Simulation summary

Ga₄Mn [Im3̄m, cubic] (+1.5% shear strain between [110] and [001]) was studied in r²SCAN+rVV10 (remark: not the ground state), where its electronic density of states near the Fermi level (within about 0.2 eV) equals 0.279 states/eV per atom, its degree of spin polarisation around E_F equals 67.13 %, its largest local magnetic moment (spin contribution) equals 1.124 μB, its energy relative to the unstrained structure equals 0.877 meV per atom and its shearing stress (τ) equals 1.110 GPa. As measured, unstrained Ga4Mn (cubic PtHg4 type, Im-3m) has an ordered moment of 0.8 μB (for Mn, 1.5 K, neutron powder diffraction).
Within PBEsol, Mn₂PbMgTe₄ [R3m, rhombohedral] (on the lattice of MgHgMn2Te4) is found to have an electronic density of states near the Fermi level (within about 0.2 eV) of 0.346 states/eV per atom, a degree of spin polarisation around E_F of -39.59 % and a largest local magnetic moment (spin contribution) of 4.320 μB.
Within PET-OMat-S (machine-learned potential), ordered In₀.₆Ga₀.₄As [C2, monoclinic] (+2.4% biaxial strain in the (100) plane) is found to have a volume of 27.9 Å³ per atom.
Ga₂Au₂ZrMg₂ [R3̄m, rhombohedral] was studied in PET-MAD-S 1.6 (machine-learned potential) (remark: without LO-TO splitting), where its ω_max(Γ) equals 284 cm^-1.
Within MACE-MPA-0 (machine-learned potential), Mo₃Si₅C₈ [P3m1, trigonal] is found to have a K_0 of 173 GPa.
C₂₄H₅₆BiI₉N₄ [P1̄, triclinic] was studied in r2SCAN (remark: doubtful: the cell isn't fully relaxed), where its conduction-band effective mass equals 6.66 m0.
Within MACE-MPA-0 (machine-learned potential), Co₄FeW₃ [I4/mmm, tetragonal] (on the lattice of Cr3FeCo4) is found to have a K_0 of 549 GPa.
Within BEEF-vdW, GaCo₂La [P6₃/mmc, hexagonal] (on the lattice of LaPd2Ga) is found to have a degree of spin polarisation around E_F of -34.56 % and a largest local magnetic moment (spin contribution) of 0.898 μB.